We ran r²SCAN with spin-orbit coupling on Cs2AgBiBr6 [Fm-3m] (on the r2SCAN+rVV10 structure) and found that its calculated band gap is 1.33 eV. Measurements on it find a band gap of 2.1 eV (double perovskite, indirect, approximate).
We ran CAM-B3LYP on alpha-Rh2O3 (based on the r2SCAN crystal structure) and found that its calculated band gap is 5.97 eV. As measured, it has an optical gap of 1.22 eV (corundum, 298 K, indirect, reflectance).
We ran PBEsol with ACBN0's U's on half-Heusler ZrNiSn [F-43m] (on the r2SCAN structure) (remark: with no U on a p shell) and found that its calculated band gap is 0.14 eV. Measurements on it find a band gap of 0.46 eV (activation of high-temperature resistivity).
When Pr2Te4O11 [C2/c] (based on the r2SCAN crystal structure) is calculated with DD-r²SCANH (remark: 4f levels left out), the calculated band gap is 5.57 eV.
We ran MS2 on Fe3Al2Si4 [Cmcm] and found that its calculated band gap is 0.00 eV.
When tetragonal GeO2 is calculated with LAK, the calculated band gap is 2.60 eV. When it is measured, the band gap is 4.68 eV (rutile, 10 K, optical absorption).
We ran HSE06 on Cs4Ge(P2Se6)2 [Pca21] (on the r2SCAN+rVV10 structure) (remark: it relaxed far from the starting structure) and found that its calculated band gap is 2.14 eV. In the lab, Cs4Ge(P2Se6)2 (orthorhombic) shows a band gap of 2.0 eV.
When tellurobismuthite (Bi2Te3) (geometry: r2SCAN-rVV10) is calculated with HSE06, the calculated band gap is 0.86 eV. As measured, Bi2Te3 (R-3m) has a band gap of 0.13 eV (trigonal).
We ran vdW-DF3-opt2 on AsSeI [P21/c] (remark: it relaxed far from the starting structure) and found that its calculated band gap is 0.96 eV.
When chalcopyrite AgAlSe2 [I-42d] (based on the r2SCAN crystal structure) is calculated with PBE0, the calculated band gap is 2.95 eV. In the lab, it shows a band gap of 2.7 eV (powder, diffuse reflectance).
We ran G0W0@r²SCAN with spin-orbit coupling on FeOCl [Pmmn] (cell and atomic positions from r²SCAN+U+rVV10) and found that its calculated band gap is 2.51 eV. In experiments on it, the band gap is 1.9 eV.
When chalcopyrite ZnSiAs2 [I-42d] is calculated with PBE0, the calculated band gap is 2.42 eV. Experimentally, it has a band gap of 1.7 eV.